We ran HSE06 hybrid DFT on FeMnSe3 (No. 36) and found that its magnetic moment is 0.75 μB per atom.
We ran PET-OMat-S (machine-learned potential) on VFeCoRh (No. 47) and found that its Hill shear modulus is 96.51 GPa, its Hill Young's modulus E_H is 240.3 GPa, its isotropic Poisson ratio (VRH) is 0.245, its polycrystalline longitudinal sound velocity is 5.613 km/s, its S-wave velocity of the polycrystalline material is 3.261 km/s and its Debye temperature (elastic) is 466.9 K.
We ran DFT (PBEsol) on TlKS (No. 62) and found that its average electron effective mass is 0.57 m_0.
When Pb7STe6 (No. 12) (+0.5% biaxial strain in the (001) plane) is calculated with HSE06 hybrid DFT, the calculated direct gap E_g,dir is 1.081 eV.
We ran TASK on BaPd2Ga (No. 166) (-0.5% biaxial strain in the (0001) plane) and found that its D(E) averaged from about 0.2 eV below to about 0.2 eV above E_F is 0.417 states/eV per atom and its average electron speed at the Fermi level is 6.009 10⁵ m/s.
We ran r2SCAN+D3(BJ) on C10H12N2 (No. 9) and found that its shortest bond length from H to its first coordination sphere is 1.031 Å and its first-shell H bond distance (max.) is 1.096 Å.
We ran HSE06 hybrid DFT on HfPd8 (No. 139) and found that its volume is 15.4 Å³/atom.
When carbon dioxide (No. 136) is calculated with MACE-MPA-0+D3(BJ) (machine-learned potential) (remark: doubtful: it relaxed to a cell whose proportions differ from the given one's by over 8%; without LO-TO splitting), the highest-frequency Γ mode without LO–TO splitting is 2330 cm⁻¹. In experiments on CO2 (alpha-CO2 (cubic), Pa-3), the highest zone-centre phonon is 2344 cm⁻¹ (film, 65 K, infrared transmission spectroscopy).
We ran rVV10 on C16H8N2 (No. 2) (at 4 GPa) and found that its average electron effective mass is 1.44 m_0.
When Xe (Fmmm) is calculated with HSE06+D3, the optical transition energy (median) is 11.56 eV and the ΔE vs. BCC is 8.31 meV atom⁻¹.
When CoRuAl (No. 107) is calculated with BEEF-vdW, the orbital magnetic moment of the most magnetic element is 0.042 μB.
When V2Fe3Al (No. 123) is calculated with DFT (PBEsol), the volume is 11.3 Å³/atom.
We ran r2SCAN+D3(BJ)-ATM on Ca2Nb2O7 (P21) and found that its volume is 12.6 Å³/atom. In the lab, Ca2Nb2O7 (P21) shows a volume of 12.75 Å³/atom (diffraction).
When Ag2ZnSiO4 (No. 7) is calculated with HSE06 hybrid DFT, the calculated band gap E_g is 2.24 eV.
When HfSiCSn (No. 25) is calculated with MACE-MPA-0 (machine-learned potential) (remark: without LO-TO splitting), the highest-frequency Γ mode without LO–TO splitting is 642 cm⁻¹.
When ScCoBC (No. 26) is calculated with DFT (PBEsol), the heat of formation is -0.39 eV/atom.